HSE06@PBE predicts that In8Te3Se3S2 in P3m1 (-2.4% uniaxial strain along [1-100]) has a calculated band gap of 0.74 eV.

PET-OMat-S (machine-learned potential) predicts that Mg2SSe in P3m1 has an elastic constant C44 of 15.26 GPa, a Poisson's ratio (Hill average) of 0.350, a longitudinal speed of sound in a polycrystal of 5.174 km/s, a transverse speed of sound in a polycrystal of 2.484 km/s and an elastic Debye temperature of 284.6 K.

DFT (PBE) predicts that CdZn7S8 in P3m1, No. 156 (+1.8% [0001]/[1-100] shear strain) has a calculated smallest direct gap of 1.568 eV.

PBE+U gives Na4Co2O5 in P21/c, No. 14 a net magnetic moment of 0.00 μB/atom.

PBE0@PBE gives Ge3SiO8 in Immm (-1.2% uniaxial strain along [100]) a calculated band gap of 4.65 eV.

DFT (PBEsol) gives In2ClBr in R-3m, No. 166 a lowest optical phonon at the zone centre (negative if imaginary) of 43.02 cm⁻¹.

DFT (PBEsol) gives CdZnS2 in Pm, No. 6 (+1.5% biaxial strain in (001), no Poisson relaxation) a hole mass (harmonic mean over directions) of 0.336 m_e, an energy relative to the unstrained cell of 4.052 meV/atom and a mean in-plane stress, positive in tension of 2.196 GPa.

DFT-LDA gives NaBiTi2O6 in P4mm, No. 99 (+0.5% (001) biaxial strain) a strain normal to the (001) plane of -0.814 %.

DFT (PBE) gives Ba4InNbO8 in C2/m, No. 12 (+2% (100) biaxial strain) (remark: doubtful) a mean electron effective mass of 2.03 m_e.

DFT (PBEsol) gives NbTiN2 in P4/mmm (on the lattice of HfTiN2) an elastic Debye temperature of 721.4 K.

SevenNet-l3i5 (machine-learned potential) predicts that RuPtCu2Al8 in C2, No. 5 has a bulk modulus of 113 GPa.

DFT-LDA predicts that Ge2As2Te5 in P-3m1, No. 164 (remark: without LO-TO splitting) has a highest zone-center phonon frequency of 195 cm-1.

PET-OMat-S (machine-learned potential) gives GaAl3N4 in Cm a volume of 10.9 Å³/atom.

DFT (PBEsol) gives FeB2 in P6/mmm, No. 191 (uniaxial strain ∥ [0001]: +2.4%) a lattice constant a of 3.014 Å, a lattice constant c of 2.720 Å, a density of 6.011 g/cm³, a mean distance to the nearest neighbour of 1.896 Å, a shortest distance from B to its first shell of neighbours of 1.740 Å and a longest distance from B to its first shell of neighbours of 1.740 Å. Measurements on unstrained FeB2 (P6/mmm) find a = 3.045, c = 3.035 Å (diffraction).

DFT-LDA predicts that PdZn3 in P-6m2, No. 187 has a volume of 13.4 Å³/atom.

DFT (PBE) predicts that an atomically thin sheet of SnSe has a lowest optical phonon at the zone centre (negative if imaginary) of 45.62 cm⁻¹.